Calculated properties

Q: What does PET-MAD-S 1.6 (machine-learned potential) give for Hf3ZrO8 (hafnium zirconium oxide) (P-42m) (+0.5% (001) biaxial strain)?
A: The volume is 11.3 Å³/atom.

Task: estimate the r2SCAN result for FeZn13 intermetallic (C2/m).
Answer: volume 13.9 Å³/atom
Experiment gives it a volume of 14.66 Å³/atom (293 K, diffraction).

Task: estimate the PET-OMat-S (machine-learned potential) result for MgZnO2 (magnesium zinc oxide) (Pmmn) (-2% (010) biaxial strain).
Answer: volume 9.7 Å³/atom

Q: What does PBE+U give for V3KGe2O9 (P6_3/mmc)?
A: The volume is 14.3 Å³/atom.